First-principles data

Mn substituting for Fe in Zr3FeSi3 in C2/m (1 in 6) was studied in TM (remark: doubtful: it includes the strain energy of another functional's geometry), where its ΔE_sub equals 0.24 eV.

Within r2SCAN, a Ti₂W(010) slab in P2₁/m, no. 11 (8.9-Å-thick slab) is found to have a mean distance to the closest neighbouring atom of 2.627 Å, a z_max − z_min of the slab's atomic positions of 6.625 Å and a shortest interatomic contact of 2.593 Å.

a GeNi₃Si₂Ti₃(101̄0) slab in P6̄2m, no. 189 (15.8-Å-thick slab) was studied in r2SCAN, where its mean distance to the closest neighbouring atom equals 2.401 Å, its z_max − z_min of the slab's atomic positions equals 14.77 Å and its shortest interatomic contact equals 2.268 Å.

Experiment gives CaWO4 (I41/a) a volume of 13.04 Å³/atom (298 K, diffraction). CaWO4 in I41/amd was studied in r2SCAN, where its atomic volume equals 15.0 Å³/atom.

Within PBEsol, BeCdSe2 in Pna21 is found to have an atomic volume of 21.7 Å³/atom.

Within r2SCAN, Tc substituting for Re in ReAgF6 in R-3 (1 in 4) (remark: doubtful: two programs disagree under PBEsol) is found to have a density of states N(E) averaged over approximately E_F ± 0.4 eV of 0.389 states/eV per atom, a spin polarization ratio near the Fermi energy of 98.87 %, a M_tot per cell of 8 μ_B and a maximum local spin moment of 1.834 μ_B.

Within HSE06, AsGa₄In₃P₆ in Cm, no. 8 is found to have a calculated maximum bandgap in the neighbourhood of the Fermi energy of 1.772 eV and a calculated E_LUMO − E_HOMO of 1.772 eV.

Within HISS, SbSeCl in R-3m is found to have a calculated maximum bandgap in the neighbourhood of the Fermi energy of 1.495 eV and a calculated E_LUMO − E_HOMO of 1.495 eV.